DFT results

Au2LiMn (space group Fm-3m, #225) (at p = 2 GPa) was studied in DFT-PBEsol, where its volume per atom equals 14.8 Å3/atom. Hf2V2GeSi (space group P4mm) was studied in PET-OMat-S (machine-learned potential), where its volume per atom equals 16.3 Å3/atom. ordered Sc0.5In0.5N (space group P3m1, #156) was studied in MACE-MPA-0 (machine-learned potential), where its volume per atom equals 15.1 Å3/atom. BPO4 (space group P21) (at 15 GPa) was studied in PBEsol+D3(BJ), where its volume per atom equals 8.8 Å3/atom. As measured, BPO4 (P3121) at ambient pressure has a volume of 9.48 Å³/atom (diffraction). Within PET-OMat-S (machine-learned potential), ReSnS2Te2 (space group Imm2) is found to have a volume per atom of 28.6 Å3/atom. ordered In0.4Ga0.4Al0.2Sb (space group C2, #5) was studied in PET-OMAD-S (machine-learned potential), where its volume per atom equals 31.0 Å3/atom. Within DFT (LDA), ZnPb3 (space group P63/mmc) is found to have a volume per atom of 26.1 Å3/atom. Within Tersoff (force field), Si (space group P43212) is found to have a volume per atom of 19.1 Å3/atom. Experimentally, Si (Fd-3m) has a volume of 20.02 Å³/atom (diffraction). InTe (space group Pnnm, #58) was studied in MACE-MPA-0 (machine-learned potential) (remark: doubtful: it relaxed to a cell whose proportions differ from the given one's by over 8%), where its volume per atom equals 33.9 Å3/atom. Experiment gives InTe (Fm-3m) a volume of 29.22 Å³/atom (diffraction). AsIn (-1.5% strain applied along the [111] axis) was studied in GFN1-xTB (tight binding), where its volume per atom equals 28.0 Å3/atom. Measurements on unstrained AsIn (F-43m) find a volume of 27.79 Å³/atom (diffraction). Within DFT-PBE, Bi2FeLaO6 (space group R3, #146) is found to have a volume per atom of 15.7 Å3/atom. Within PET-OMat-S (machine-learned potential), CCaO3 (space group Pnma, #62) (ε_biax = -1% in the (010) plane) is found to have a volume per atom of 12.7 Å3/atom. When unstrained CCaO3 (Pnma) is measured, the volume is 11.35 Å³/atom (diffraction). C4SiTa3 (space group P-43m, #215) (+2% strain applied along the [001] axis) was studied in DFT-PBEsol, where its volume per atom equals 13.1 Å3/atom. Cs2O12SrV4 (space group P4/mmm, #123) (at p = 1.5 GPa) was studied in DFT-PBE, where its volume per atom equals 18.6 Å3/atom. Experimentally, Cs2O12SrV4 (P4/mmm) at ambient pressure has a volume of 18.40 Å³/atom (diffraction). ordered Hf0.25Ti0.75O2 (space group Pm, #6) was studied in SevenNet-l3i5 (machine-learned potential), where its volume per atom equals 18.0 Å3/atom. Au2In3Sn (space group R3m) (+0.5% uniaxial strain along [1-100]) was studied in PET-OMAD-S (machine-learned potential), where its volume per atom equals 23.7 Å3/atom. TaNbN2 (space group P-6) (-3% uniaxial strain along [0001]) was studied in PET-OMAD-S (machine-learned potential), where its volume per atom equals 11.1 Å3/atom. Within PET-OMat-S (machine-learned potential), CsMnI3 (space group P63/mmc) is found to have a volume per atom of 42.8 Å3/atom. In experiments on it, the volume is 40.42 Å³/atom (diffraction). Within PET-MAD-S 1.6 (machine-learned potential), Ba2F3N3Ti2 (space group Cm, #8) (ε_biax = +2.4% in the (010) plane) is found to have a volume per atom of 15.0 Å3/atom. C2SiZr (space group Cm, #8) was studied in PET-OMat-S (machine-learned potential), where its volume per atom equals 12.3 Å3/atom. Within DFT (LDA), CGe (space group P63/mmc, #194) is found to have a volume per atom of 18.1 Å3/atom. BiF5 (space group I4/m, #87) was studied in PBE+D3(BJ) (remark: doubtful), where its volume per atom equals 16.1 Å3/atom. When it is measured, the volume is 15.26 Å³/atom (diffraction). Within DFT-PBEsol, Bi2Zn3 (space group Pn-3m, #224) is found to have a volume per atom of 26.9 Å3/atom. Within DFT-PBE, AlInPt (space group F-43m, #216) (ε_biax = +3.6% in the (001) plane) is found to have a volume per atom of 20.7 Å3/atom. wurtzite SiGe (space group P63mc) (+0.8% biaxial strain in the (10-10) plane) was studied in PET-OMat-S (machine-learned potential), where its volume per atom equals 22.2 Å3/atom. Within GFN1-xTB (tight binding), CTi2 (space group R-3m, #166) (ε_biax = -1% in the (10-10) plane) is found to have a volume per atom of 12.6 Å3/atom. Within MACE-MPA-0 (machine-learned potential), CsI (space group Fm-3m) (-1.5% biaxial strain in the (001) plane) is found to have a volume per atom of 56.8 Å3/atom. Measurements on unstrained CsI (Pm-3m) find a volume of 47.62 Å³/atom (diffraction). AlGaO3 (space group Cm, #8) (ε_biax = -1% in the (010) plane) was studied in MACE-MPA-0 (machine-learned potential), where its volume per atom equals 10.1 Å3/atom. ordered Sc0.5Ga0.5YN2 (space group P-42m, #111) was studied in DFT-PBEsol, where its volume per atom equals 15.2 Å3/atom. SiO2 (space group C2/c) was studied in non-SCC DFTB (tight binding), where its volume per atom equals 13.9 Å3/atom. When SiO2 (P3221) is measured, the volume is 12.56 Å³/atom (diffraction). Ti2SiGe (space group P-6m2) (-1.6% biaxial strain in the (0001) plane) was studied in DFT (LDA), where its volume per atom equals 16.2 Å3/atom. CGeSi4 (space group Imm2, #44) (+2% strain applied along the [001] axis) was studied in PET-OMat-S (machine-learned potential), where its volume per atom equals 17.4 Å3/atom.